DFT results

crystal; symmetry; system; functional; result; measured
tetragonal strontium titanium trioxide; I4/mcm; -; HSE06; calculated direct band gap 3.39 eV; band gap 3.2 eV (single crystal, 4.2 K, spectroscopic ellipsometry)
HgAl2F6; Fd-3m; -; r2SCAN; "crystal density 5.26 g/cm^3; energy above the lowest-energy combination of other phases 78 meV/atom; cohesive energy 4.80 eV per atom"; -
Ti2SiC MAX phase; -; elements: metals; r2SCAN; formation energy E_f of the most favorable swap defect between two different elements 3.56 eV; -
NaY2O2; I4/mmm; -; r²SCAN+rVV10; volume per atom 24.7 A^3/atom; -
YSc8GaS10; P-1; -; r2SCAN; formation energy from the elements -2.06 eV per atom; -
V4Au2C3; C2/m; -; r2SCAN; bulk modulus B0 207 GPa; -
Ba2TaAs3; Pnma; temperature: 300, carriers: electrons, doping: 19; r2SCAN; "best-to-worst-axis S²σ ratio at 300 K from AMSET, at the electron concentration that maximizes the best-axis S²σ 31.1; ZT at optimal n-type doping (T = 300 K, assumed κL) 0.44; CBM deformation potential E_def 3.1 eV; electronic contribution to the dielectric constant as entered in AMSET 9.4"; -
RhSiTe; P21/c; (100) face, sites: 1; the study of adsorption in the RPA (on RPBE's orbitals and r²SCAN+rVV10's structures); adsorption energy of CO in the random phase approximation -0.96 eV; -
Ag4Mg8ZnAl3Te16; P1; -; r2SCAN; volume per atom 32.2 A^3/atom; -
Cd2GeI4Cl2; P-3m1; -; r²SCAN+rVV10; formation energy from the elements -0.78 eV per atom; -
Mg3Se2S; P-3m1; -; the study of doping limits (r²SCAN+rVV10, against HSE06's band edges); "lowest Fermi level attainable by p-type doping, referenced to the VBM -0.15 eV; upper limit of the Fermi level under n-type doping, measured down from the CBM -0.14 eV; max(n-type doping limit below CBM, p-type doping limit above VBM) -0.14 eV"; -
titanium diantimonide (TiSb2); I4/mcm; -; r2SCAN; volume per atom 21.7 A^3/atom; volume 21.51 Å³/atom (293 K, diffraction)
LiIr3Ge2; Pnma; (210) face; r2SCAN; γ_surf 1.48 J m-2; -
Ge3SiO8; Cmmm; start: HSE06; GW (G₀W₀@HSE06); calculated E_gap 5.76 eV; -
CuSc3O6; Ibca; neutral O vacancy; r2SCAN; change in net magnetic moment per vacancy 2 μ_B; -
Ti11Ge4N18; C2/m; -; r2SCAN; volume per atom 10.8 A^3/atom; -
Sc4Zr2C5; C2/m; -; r2SCAN; "shear modulus 101 GPa; elastic modulus (E) 242 GPa"; -
MgNi2O4; I41/amd; -; r²SCAN+U; volume per atom 10.0 A^3/atom; -
Pd2PtBi2Sb; P63/mmc; -; r²SCAN+rVV10; calculated E_gap 0.00 eV; -
In9Sn7OTe15; R3m; -; r²SCAN+rVV10; magnetization M 0.00 Bohr magnetons per atom; -
Hg13Te2; P-3m1; -; r²SCAN+rVV10; "crystal density 11.18 g/cm^3; cohesive energy 0.96 eV per atom; DOS at EF 0.20 per eV per atom"; -
Tm3BO6; Cmc21; (110) face; r2SCAN; γ_surf 1.53 J m-2; -
LiY2SbO6; P21/c; -; HSE06; calculated E_gap 6.14 eV; -
CuScHf3Ge4Se12; P21; -; r²SCAN+D4; formation energy from the elements -0.98 eV per atom; -